DFT results

Compound & Symmetry & measured & Functional & Mean atomic volume [Å³ per atom] \\
\hline
Sr$_2$ZrO$_2$S$_2$ & I4/mmm & - & DFT-r2SCAN & 19.4 \\
Na$_2$PdP & Cmcm & - & DFT-r2SCAN & 20.2 \\
NiPd4Au2 & Cmmm & - & DFT-r2SCAN & 15.3 \\
BaAu$_2$In$_2$ & I4/mmm & BaAu2In2 (Pnma): volume = 25.51 Å³/atom (293 K, diffraction) & DFT-r2SCAN & 26.2 \\
Sc$_6$Ir$_5$Au & Cmmm & - & DFT-r2SCAN & 17.0 \\
Y$_2$MgSe$_4$ & Pnma & - & r2SCAN+rVV10 & 27.8 \\
LaIrPtAl$_5$ & Imm2 & - & DFT-r2SCAN & 18.6 \\
TiTc$_4$Al & Cmmm & - & DFT-r2SCAN & 14.3 \\
Ta$_3$FeRu$_4$ & Pmmm & - & DFT-r2SCAN & 15.1 \\
Ta2MnRu & P4/mmm & - & DFT-r2SCAN & 14.9 \\
NbCoRhPt & Pmmm & - & DFT-r2SCAN & 14.2 \\
Au$_4$Zn & I4/m & - & DFT-r2SCAN & 16.9 \\